Task: estimate the PET-OMat-S (machine-learned potential) result for Y3Ru2Ga in P4/mmm.
Answer: K_0 87 GPa

Task: estimate the DFT (PBEsol) result for NbHf2As in P4/mmm, #123.
Answer: K_0 145 GPa

Task: estimate the PET-OMat-S (machine-learned potential) result for ZnSr2Si3 in Cm, #8.
Answer: K_0 39 GPa

Q: What does PET-OMAD-S (machine-learned potential) give for ZnCu2SiSe2Te2 in Fmm2, #42?
A: The K_0 is 62 GPa.

Q: What does SevenNet-0 (machine-learned potential) give for Nb2GaCrO8 in C2/m, #12?
A: The K_0 is 81 GPa.

Q: What does PET-OMAD-S (machine-learned potential) give for Al2RhRu3Ti2 in P4/mmm, #123?
A: The K_0 is 201 GPa.

Task: estimate the DFT (PBEsol) result for defect chalcopyrite Al2CdTe4.
Answer: K_0 30 GPa

Task: estimate the DFT (PBEsol) result for ordered Na0.5Li0.5BeAs in P-3m1, #164.
Answer: K_0 48 GPa

Task: estimate the PET-MAD-S 1.6+D3(BJ) (machine-learned potential) result for AgRbCsCl7 in I-4m2, #119.
Answer: K_0 16 GPa

Q: What does DFT (PBEsol) give for NiMo2Ti3 in P4/mmm, #123?
A: The K_0 is 179 GPa.

Q: What does PET-OMat-S (machine-learned potential) give for Pd2Si in Immm, #71?
A: The K_0 is 154 GPa.

Q: What does SevenNet-0 (machine-learned potential) give for ScRb3Br6 in R-3, #148?
A: The K_0 is 14 GPa.

Q: What does DFT (PBEsol) give for MgLi2Br3Cl in Amm2, #38?
A: The K_0 is 23 GPa.

Q: What does DFT (PBEsol) give for PdTi6As2 in P-62m, #189?
A: The K_0 is 150 GPa.

Q: What does PET-OMat-S (machine-learned potential) give for Sb2AlP2As in P-3m1, #164?
A: The K_0 is 82 GPa.

Task: estimate the DFT (PBEsol) result for Sc2Ru3In in Cmmm.
Answer: K_0 167 GPa

Task: estimate the PET-OMAD-S (machine-learned potential) result for Hf2N2O in I4/mmm, #139.
Answer: K_0 166 GPa

Task: estimate the MACE-MPA-0 (machine-learned potential) result for Ni2CuPt6Co3 in C2/m, #12.
Answer: K_0 221 GPa

Q: What does LDA+U give for Mg2ZnCdS4 in I-4?
A: The K_0 is 68 GPa.

Q: What does DFT (PBEsol) give for K2Fr2OBrCl in I4mm, #107?
A: The K_0 is 13 GPa.

Task: estimate the DFT (PBEsol) result for AuYSi in P-62m, #189.
Answer: K_0 115 GPa

Task: estimate the DFT (PBEsol) result for Al3LiTi2 in Cmmm, #65.
Answer: K_0 93 GPa

Q: What does DFT (PBEsol) give for VCsOCl4 in C2, #5?
A: The K_0 is 8 GPa.

Q: What does PET-MAD-S 1.6 (machine-learned potential) give for ordered CdS0.2Se0.8 in I-4m2, #119?
A: The K_0 is 50 GPa.

Q: What does DFT (PBEsol) give for RhMo in P4/mmm, #123?
A: The K_0 is 299 GPa.

Q: What does DFT (PBEsol) give for ordered Mg0.75Cd0.25S0.25Te0.75 in R3m, #160?
A: The K_0 is 41 GPa.

Q: What does DFT (PBEsol) give for YB2C2 in I4/mcm, #140?
A: The K_0 is 185 GPa.
In the lab, YB2C2 (P4/mbm) shows a bulk modulus of 116 GPa (polycrystal).

Q: What does r2SCAN meta-GGA give for PdNi5Na4 in Cm, #8 (remark: doubtful)?
A: The K_0 is 55 GPa.

Q: What does DFT (PBEsol) give for PbNa2GeTe3Se in Cm, #8?
A: The K_0 is 24 GPa.

Q: What does PET-MAD-S 1.6 (machine-learned potential) give for LuCsO2 in R-3m, #166?
A: The K_0 is 85 GPa.

Q: What does DFT (PBEsol) give for CuAgB2S4 in I-4?
A: The K_0 is 116 GPa.

Q: What does DFT (PBEsol) give for SrCuAsF in P4/nmm?
A: The K_0 is 67 GPa.